Simulation summary

With r2SCAN+rVV10, we obtain for Zn$_2$SnP$_2$Te (No. 119) (temperature: 300) a κ$_L$,c(300 K) from DFT (r2SCAN) + phonon BTE of 11.17 W/m·K and a relative increase in κ$_{ph}$ at T = 300 K with all elements monoisotopic (r²SCAN including dispersion forces) of 9.3 %.
Calculations on AgCd$_2$GaTe$_4$ (No. 121) (temperature: 300) with r2SCAN+rVV10 yield a κ$_L$,c(300 K) from DFT (r2SCAN) + phonon BTE of 2.10 W/m·K.
With DFT (r2SCAN), we obtain for AlSiCN (No. 156) (temperature: 300) a κ$_L$,c(300 K) from DFT (r2SCAN) + phonon BTE of 233.57 W/m·K.
Calculations on MgSb$_2$ (No. 98) (temperature: 300) with r2SCAN+rVV10 yield a κ$_L$,c(300 K) from DFT (r2SCAN) + phonon BTE of 4.25 W/m·K.
Calculations on Al$_2$SnTe (No. 122) (temperature: 300) with DFT (r2SCAN) yield a κ$_L$,c(300 K) from DFT (r2SCAN) + phonon BTE of 16.42 W/m·K and a r2SCAN gain in phonon thermal conductivity at 300 K with all elements monoisotopic of 6.3 %.
With r2SCAN+rVV10, we obtain for Ge2As3P (Cm) (temperature: 300) a κ$_L$,c(300 K) from DFT (r2SCAN) + phonon BTE of 3.67 W/m·K.
As measured, GaP (F-43m) has a thermal conductivity of 110 W/(m K) (300 K). Calculations on GaP (temperature: 300) with r2SCAN+rVV10 yield a κ$_L$,c(300 K) from DFT (r2SCAN) + phonon BTE of 107.25 W/m·K.
Calculations on Rb2Co2PtTe6 (P-31m) (temperature: 300) with DFT (r2SCAN) yield a κ$_L$,c(300 K) from DFT (r2SCAN) + phonon BTE of 0.66 W/m·K.
With DFT (r2SCAN), we obtain for NaBiTeSe (No. 160) (temperature: 300) a κ$_L$,c(300 K) from DFT (r2SCAN) + phonon BTE of 0.61 W/m·K.
With r2SCAN+rVV10, we obtain for Ba$_2$CdSe$_3$ (No. 62) (temperature: 300) a κ$_L$,c(300 K) from DFT (r2SCAN) + phonon BTE of 1.05 W/m·K.
Calculations on Tl$_2$SiTe$_3$ (No. 14) (temperature: 300) with r2SCAN+rVV10 yield a κ$_L$,c(300 K) from DFT (r2SCAN) + phonon BTE of 0.29 W/m·K.
Calculations on Be$_2$SiO$_4$ (No. 122) (temperature: 300, grain: 20) with DFT (r2SCAN) yield a κ$_L$,c(300 K) from DFT (r2SCAN) + phonon BTE of 84.32 W/m·K.
Calculations on Mg3MoN4 (I-42m) (temperature: 300) with DFT (r2SCAN) yield a κ$_L$,c(300 K) from DFT (r2SCAN) + phonon BTE of 40.93 W/m·K and a r2SCAN gain in phonon thermal conductivity at 300 K with all elements monoisotopic of 9.2 %.
Calculations on Se$_5$S (No. 5) (temperature: 300) with r2SCAN+rVV10 yield a κ$_L$,c(300 K) from DFT (r2SCAN) + phonon BTE of 2.94 W/m·K.
With r2SCAN+rVV10, we obtain for NaNbTe2 (P6_3/mmc, no. 194) (temperature: 300) a κ$_L$,c(300 K) from DFT (r2SCAN) + phonon BTE of 2.25 W/m·K.
Calculations on BaPb$_3$Dy$_2$Ta$_2$O$_{12}$ (No. 4) (temperature: 300) with DFT (r2SCAN) yield a κ$_L$,c(300 K) from DFT (r2SCAN) + phonon BTE of 1.13 W/m·K.
Calculations on MgBeTeS (No. 160) (temperature: 300) with r2SCAN+rVV10 yield a κ$_L$,c(300 K) from DFT (r2SCAN) + phonon BTE of 17.87 W/m·K.
Calculations on elpasolite Cs$_2$NaYF$_6$ (temperature: 300) with DFT (r2SCAN) yield a κ$_L$,c(300 K) from DFT (r2SCAN) + phonon BTE of 1.00 W/m·K.
As measured, Sb2Te3 (R-3m) has a thermal conductivity of 1 W/(m K) (along c, bulk, approximate). Calculations on Sb$_2$Te$_3$ (No. 186) (temperature: 300) with r2SCAN+rVV10 yield a κ$_L$,c(300 K) from DFT (r2SCAN) + phonon BTE of 0.50 W/m·K.
Calculations on InGaTe$_5$ (No. 82) (temperature: 300) with r2SCAN+rVV10 yield a κ$_L$,c(300 K) from DFT (r2SCAN) + phonon BTE of 2.96 W/m·K.
With DFT (r2SCAN), we obtain for HgCd2ZnSb4 (P21) (temperature: 300) a κ$_L$,c(300 K) from DFT (r2SCAN) + phonon BTE of 0.34 W/m·K.
With r2SCAN+rVV10, we obtain for ordered Mg$_{0.75}$Hg$_{0.25}$Te (No. 121) (temperature: 300) a κ$_L$,c(300 K) from DFT (r2SCAN) + phonon BTE of 1.78 W/m·K.
With r2SCAN+rVV10, we obtain for ScBr$_2$Cl (No. 12) (temperature: 300) a κ$_L$,c(300 K) from DFT (r2SCAN) + phonon BTE of 3.13 W/m·K.
Calculations on PON (I212121) (temperature: 300) with DFT (r2SCAN) yield a κ$_L$,c(300 K) from DFT (r2SCAN) + phonon BTE of 51.67 W/m·K.
With DFT (r2SCAN), we obtain for HgAs2 (P43212) (temperature: 300) a κ$_L$,c(300 K) from DFT (r2SCAN) + phonon BTE of 1.42 W/m·K.
With r2SCAN+rVV10, we obtain for Sn$_3$P$_4$ (No. 215) (temperature: 300) a κ$_L$,c(300 K) from DFT (r2SCAN) + phonon BTE of 16.32 W/m·K.
With DFT (r2SCAN), we obtain for LiCu$_6$In$_3$Hf$_2$O$_{12}$ (No. 162) (temperature: 300, grain: 50) a κ$_L$,c(300 K) from DFT (r2SCAN) + phonon BTE of 2.22 W/m·K.
Calculations on CoRu3Sb9Te3 (R3) (temperature: 300, grain: 50) with DFT (r2SCAN) yield a κ$_L$,c(300 K) from DFT (r2SCAN) + phonon BTE of 11.43 W/m·K and a bulk-normalised phonon thermal conductivity κ$_{ph}$/κ$_{ph}$,bulk at grain size d = 50 nm and T = 300 K (r2SCAN) of 29 %.
Calculations on ordered SiTe$_{0.5}$S$_{0.5}$ (No. 4) (temperature: 300) with r2SCAN+rVV10 yield a κ$_L$,c(300 K) from DFT (r2SCAN) + phonon BTE of 1.62 W/m·K.
With DFT (r2SCAN), we obtain for Mg$_2$GeO$_4$ (No. 122) (temperature: 300) a κ$_L$,c(300 K) from DFT (r2SCAN) + phonon BTE of 14.88 W/m·K and a r2SCAN lattice thermal conductivity to linear CTE ratio κ$_L$/α at 300 K of 10.96 MW/m.
With DFT (r2SCAN), we obtain for ReIrGeSi$_2$ (No. 60) (temperature: 300) a κ$_L$,c(300 K) from DFT (r2SCAN) + phonon BTE of 5.89 W/m·K.
With r2SCAN+rVV10, we obtain for ordered Ga$_{0.5}$Al$_{0.5}$Te (No. 160) (temperature: 300) a κ$_L$,c(300 K) from DFT (r2SCAN) + phonon BTE of 1.55 W/m·K.